compound, space group, case, functional, remark, result, measured
GaAlO3, R-3, -1.6% biaxial strain in the (0001) plane, GGA-PBE, -, atomic volume 9 A^3/atom, -
Ni3Pt, "Cmmm, orthorhombic", -, GGA-PBEsol, -, atomic volume 12 A^3/atom, -
Hf2Ti3Mo3N8, Pm, at 10 GPa, r²SCAN, -, DOS near EF (about ±0.4 eV) 0.351 states/eV per atom, -
HfN2W, "P-6m2, hexagonal", uniaxially strained by +1.2% along [0001], GGA-PBEsol, -, unit-cell edge length a 2.913 Å; cell length c 5.922 Å; density 14.90 g/cm^3; mean nearest-neighbour distance 2.195 Å; minimum distance from W to its nearest neighbors 2.147 Å; maximum distance from W to its first-shell neighbors 2.147 Å, -
Ru3Mo2NiCu2, C222, -, WC, -, calculated VBM–CBM gap 0.0 eV, -
cubic perovskite F3NiTl, -, -, GGA-PBE, -, ΔEf -1.7 eV atom⁻¹, -
Al2EuGeSn, "Pnma, orthorhombic", -, PBE+U, -, ΔEf -0.3 eV atom⁻¹, -
hexagonal GaInO3, -, (0001)-plane biaxial strain: -1%, GGA-PBE, -, CBM effective mass 0.20 m_e, -
silver metasilicate, "Cmcm, orthorhombic", -, GGA-PBE, -, atomic volume 15 A^3/atom, Ag2SiO3 (P212121): volume = 13.35 Å³/atom (diffraction)
Li2LaAl, Fm-3m, -, RPBE+D3, -, atomic volume 22 A^3/atom, -
InVSi2S2, P4mm, -, GGA-PBE, -, density 4.709 g/cm^3; mean nearest-neighbour distance 2.548 Å; unit-cell edge length a 3.479 Å; cell length c 8.336 Å; mean bond length between the In site and its 9 nearest neighbours 2.922 Å, -
Mg2S3Te3Zn4, "P3m1, trigonal", -, PET-OMat-S (machine-learned potential), -, modulus of rigidity (Hill average) 19.83 GPa; E_VRH 52.35 GPa; elastic tensor component C11 83.10 GPa; elastic tensor component C12 40.89 GPa; elastic tensor component C13 25.09 GPa; elastic tensor component C33 87.90 GPa, -
rhombohedral germanium telluride, -, (11-20)-plane biaxial strain: +0.8%, DFT-LDA, -, mh* (harmonic average over directions) 0.142 m_e; ΔE vs. the undeformed cell 1.021 meV per atom; average in-plane stress (tensile positive) 0.773 GPa, "GeTe (R3m): hole mass = 0.3 m_e (2e+20 carriers per cm³, density-of-states)"
Cu3Rh, "Cmmm, orthorhombic", (001)-plane biaxial strain: -0.75%, GGA-PBE, without LO-TO splitting, top zone-centre optical mode 262 1/cm, -
HfN3NbTi, "P-3m1, trigonal", "P-3m1 ordering, 0% unlike pairs", r²SCAN, -, atomic volume 11 A^3/atom, -
Cd3SSe2, "P-3m1, trigonal", -, GGA-PBEsol, -, density 6.780 g/cm^3; mean nearest-neighbour distance 2.770 Å; unit-cell edge length a 3.931 Å; cell length c 9.652 Å; mean bond length between the Cd site and its 6 nearest neighbours 2.782 Å, -
TiCoNi2Al2, P3m1, -, GGA-PBEsol, -, calculated VBM–CBM gap 0.0 eV, -
Pt6SiZn, "P4/mmm, tetragonal", -, GGA-PBEsol, doubtful: it includes the strain energy of another functional's geometry, ΔEf -0.4 eV atom⁻¹, -
NbWS4, P-6m2, +3.38% shear strain between [1-100] and [11-20], DFT-LDA, -, DOS near EF (about ±0.2 eV) 0.423 states/eV per atom, -
Mn2SeTe, -, two-dimensional crystal, optB88-vdW, not the ground state, magnetization M 1.6 μ_B/atom, -
AuSbSSe, R3m, at 1 GPa, GGA-PBEsol, doubtful: the gap is so narrow that the bands may be inverted, CBM effective mass 0.20 m_e, -
Hf4Se3S5, Cm, -, PET-OMAD-S+D3(BJ) (machine-learned potential), -, atomic volume 21 A^3/atom, -
MgMoO3, Cmcm, -, GGA-PBEsol, -, density 5.727 g/cm^3; mean nearest-neighbour distance 2.038 Å; unit-cell edge length a 2.730 Å; b-axis length 9.793 Å; cell length c 7.299 Å; mean bond length between the Mg site and its 8 nearest neighbours 2.244 Å, -
TiO2, P6222, -, GGA-PBEsol, -, density 2.243 g/cm^3; mean nearest-neighbour distance 1.808 Å; unit-cell edge length a 5.713 Å; cell length c 6.275 Å; mean bond length between the Ti site and its 4 nearest neighbours 1.808 Å, "TiO2 (rutile, P42/mnm): density = 4.2 g/cm³ (specific gravity)"